| formula | symmetry | system | method | remark | result | measured |
|---|---|---|---|---|---|---|
| orthorhombic LaYNi2Ge4 | Amm2 | - | r2SCAN | - | lattice parameter a 4.184 Å; b 4.217 Å; c 16.74 Å; density ρ 7.149 g/cm³; mean nearest-neighbour distance 2.547 Å; shortest nearest-neighbor distance 2.280 Å | - |
| triclinic Pb3CdSSe3 | P1 | Ga substituting for Cd, 1 of 4 replaced | r2SCAN | doubtful: the cells may differ in a second way, such as a distortion that only some of them made, so their differences needn't come from the stated change | lattice parameter a 4.310 Å; b 7.281 Å; c 7.373 Å; ΔV/V (per-atom volumes) 1.139 % | - |
| Sr3Ag3Zn7Ga | P1 | close pair | r2SCAN | - | lattice parameter a 8.516 Å; b 8.633 Å; c 8.976 Å; minimum Ga–Ga separation 2.624 Å | - |
| monoclinic zirconium trisulphide (ZrS3) | P21/m | - | r2SCAN+D3(BJ) | - | lattice parameter a 5.134 Å; b 3.633 Å; c 8.982 Å; density ρ 3.745 g/cm³; mean nearest-neighbour distance 2.332 Å; angle between the a and c axes of the conventional cell 97.27 deg | a = 5.12, b = 3.62, c = 8.98 Å (powder X-ray diffraction, on the paper's own axes), density = 3.66 g/cm³ (monoclinic, 298 K) |
| WMo2CrN4 | P3m1 | Ti substituting for Cr (site 2 of 2), 16.7% Ti | r2SCAN | - | lattice parameter a 2.819 Å; c 22.36 Å; doped-site bond distance d_avg, averaged over the 6 nearest neighbours 2.101 Å; ΔV/V (per-atom volumes) 0.624 % | - |
| trigonal Sc3CoIn3Ge2 | P31m | - | r2SCAN | - | lattice parameter a 7.037 Å; c 4.029 Å | - |
| CsLaPbF6 | P3 | - | HSE06 | - | lattice parameter a 6.878 Å; c 3.848 Å | - |
| 2H delafossite YCuO2 | - | Ta substituting for Y, 1 of 8 replaced | r2SCAN | - | lattice parameter a 3.527 Å; doped-site bond distance d_avg, averaged over the 6 nearest neighbours 2.080 Å; ΔV/V (per-atom volumes) -1.890 % | - |